Computed values

With HSE06, we obtain for PbS3 (P21/m) a calculated smallest valence-to-conduction band separation at the same k-point of 0.69 eV and a calculated E_g^SOC of 0.60 eV.
Calculations on (H3O)I (R3m) with HSE06 yield a calculated smallest valence-to-conduction band separation at the same k-point of 4.90 eV.
Calculations on rhombohedral copper tantalum fluoride CuTaF6 (R-3) with HSE06 yield a calculated smallest valence-to-conduction band separation at the same k-point of 2.78 eV.
Calculations on Ba3Lu2O6 (I4/mmm) with HSE06 yield a calculated smallest valence-to-conduction band separation at the same k-point of 3.87 eV.
With r2SCAN+rVV10, we obtain for Sr2(O2)F2 (C2/m) a calculated smallest valence-to-conduction band separation at the same k-point of 4.26 eV.
Calculations on tetragonal magnesium beryllium telluride MgBeTe2 (I-42d) with HSE06 yield a calculated smallest valence-to-conduction band separation at the same k-point of 2.87 eV and a calculated E_g^SOC of 2.58 eV.
Calculations on tetragonal Cu2GaBS4 (I-4) with HSE06 yield a calculated smallest valence-to-conduction band separation at the same k-point of 3.05 eV.
With HSE06, we obtain for cubic yttrium indium oxide Y3InO6 (Ia-3) a calculated smallest valence-to-conduction band separation at the same k-point of 4.06 eV. When Y1.5In0.5O3 (alloy, Ia-3) is measured, the band gap is 4.7 eV (film, UV-vis transmission).
With HSE06, we obtain for orthorhombic tin vanadium oxide SnVO4 (Cmmm) a calculated smallest valence-to-conduction band separation at the same k-point of 2.90 eV, a crystal density of 5.98 g/cc and a signed distance to the hull of all other phases (positive above) of 34 meV/atom.
Calculations on tetragonal silver zinc aluminum sulfide AgZn2AlS4 (I-4) with HSE06 yield a calculated smallest valence-to-conduction band separation at the same k-point of 2.96 eV.
With r²SCAN, we obtain for orthorhombic lanthanum vanadium oxide LaV3O9 (C222_1) a calculated smallest valence-to-conduction band separation at the same k-point of 3.05 eV.
With HSE06, we obtain for LiLaO2 (P21/c) a calculated smallest valence-to-conduction band separation at the same k-point of 5.47 eV.
With HSE06, we obtain for orthorhombic hafnium vanadium oxide HfV2O6 (Pbcn) a calculated smallest valence-to-conduction band separation at the same k-point of 2.20 eV, a crystal density of 6.84 g/cc and a signed distance to the hull of all other phases (positive above) of 30 meV/atom.
With HSE06, we obtain for tetragonal SiAs4Se8 (P-4) a calculated smallest valence-to-conduction band separation at the same k-point of 2.03 eV.
With HSE06, we obtain for monoclinic strontium tungsten oxide SrW2O6 (C2/m) a calculated smallest valence-to-conduction band separation at the same k-point of 2.61 eV.
With HSE06, we obtain for Li6Sn2O7 (P-1) a calculated smallest valence-to-conduction band separation at the same k-point of 4.64 eV and a calculated E_g^SOC of 4.64 eV.
Calculations on monoclinic calcium vanadium oxide Ca3V2O8 (C2/m) with HSE06 yield a calculated smallest valence-to-conduction band separation at the same k-point of 5.25 eV. Measurements on Ca3V2O8 (R3c) find an optical gap of 3.55 eV (powder, UV-vis diffuse reflectance onset).
With HSE06, we obtain for monoclinic Hg2Ge2AsP3 (C2) a calculated smallest valence-to-conduction band separation at the same k-point of 0.49 eV.
Calculations on tetragonal CdZnSi2As4 (I-4) with HSE06 yield a calculated smallest valence-to-conduction band separation at the same k-point of 1.66 eV, a crystal density of 4.86 g/cc and a signed distance to the hull of all other phases (positive above) of 10 meV/atom.
With HSE06, we obtain for alpha-CuV2O6 (P-1) a calculated smallest valence-to-conduction band separation at the same k-point of 3.37 eV.
Calculations on monoclinic Y2OS2 (C2/m) with HSE06 yield a calculated smallest valence-to-conduction band separation at the same k-point of 3.39 eV.
Calculations on Ti2GeO6 (Ibam) with r2SCAN+U yield a calculated smallest valence-to-conduction band separation at the same k-point of 4.50 eV.
With HSE06, we obtain for rutile GeO2 (P4_2/mnm) a calculated smallest valence-to-conduction band separation at the same k-point of 3.74 eV. Measurements on GeO2 (P42/mnm) find a band gap of 4.68 eV (rutile, 10 K, optical absorption).
Calculations on tetragonal ErPSe4 (I4_1/acd) with HSE06 (remark: 4f levels left out) yield a calculated smallest valence-to-conduction band separation at the same k-point of 2.28 eV.
With HSE06, we obtain for tetragonal MgAl2GeN4 (I-42m) a calculated smallest valence-to-conduction band separation at the same k-point of 4.70 eV.
Calculations on rhombohedral calcium magnesium sulfide CaMgS2 (R-3m) with HSE06 yield a calculated smallest valence-to-conduction band separation at the same k-point of 4.69 eV.
With HSE06, we obtain for rhombohedral MgAl2Se2S2 (R-3m) a calculated smallest valence-to-conduction band separation at the same k-point of 3.24 eV.
Calculations on monoclinic CsSbO2 (C2/c) with HSE06 yield a calculated smallest valence-to-conduction band separation at the same k-point of 3.44 eV.
Calculations on rhombohedral lithium cadmium oxide Li2Cd3O4 (R-3m) with HSE06 yield a calculated smallest valence-to-conduction band separation at the same k-point of 2.01 eV.
With HSE06, we obtain for BaCuScS3 (Cmcm) a calculated smallest valence-to-conduction band separation at the same k-point of 2.00 eV and a calculated E_g^SOC of 1.76 eV. As measured, it has a band gap of 2.06 eV (powder, diffuse reflection spectroscopy).
With HSE06, we obtain for Ca2AsI (R-3m) a calculated smallest valence-to-conduction band separation at the same k-point of 2.56 eV.
With HSE06, we obtain for antiperovskite Sr3SbN (Pm-3m) a calculated smallest valence-to-conduction band separation at the same k-point of 0.95 eV. In the lab, it shows an optical gap of 1.15 eV (at an unstated temperature, by diffuse reflectance, on a powder).